DFT results

## In2S in P-3m1
HSEsol+SOC results
computed band gap Eg: 0.0 eV

## Cd3HgSe3Te in P3m1
M06-SX results
computed band gap Eg: 0.5 eV

## HfSrO3 in R-3, +2% (0001) biaxial strain
hybrid DFT (HSE06) results
computed band gap Eg: 6.0 eV
observed: unstrained HfSrO3 (cubic perovskite, Pm-3m): band gap = 6.1 eV

## KMgBi in P4/nmm, at 8 GPa
QSGW results
computed band gap Eg: 2.1 eV
observed: KMgBi (P4/nmm) at ambient pressure: band gap = 0.02 eV (single crystal, 5.2 K, scanning tunnelling spectroscopy)

## PtCoHf2Ge2 in P3m1
HISS+SOC results
computed band gap Eg: 0.0 eV

## AgLi3Cl4 in R3m, +2% (0001) biaxial strain
GW (G0W0@HSE06) results
computed band gap Eg: 5.5 eV

## SnHf2S2Se4 in P3m1, +3% (0001) biaxial strain
HSE06+D3(BJ) results
computed band gap Eg: 1.1 eV

## Hg4ZnMgSe4Te2 in Cm, under 4 GPa
HISS results
computed band gap Eg: 1.2 eV

## Ti3VCN3 in P4mm
hybrid DFT (HSE06) results
computed band gap Eg: 0.0 eV

## ZrTlLiF6 in P312, using the LiTlTiF6 cell parameters
DFT-LDA results
computed band gap Eg: 5.0 eV

## SnNI in P4/nmm
vdW-DF2 results
computed band gap Eg: 0.0 eV

## B6PAs3Sb2 in P3m1
DFT-LDA results
computed band gap Eg: 0.5 eV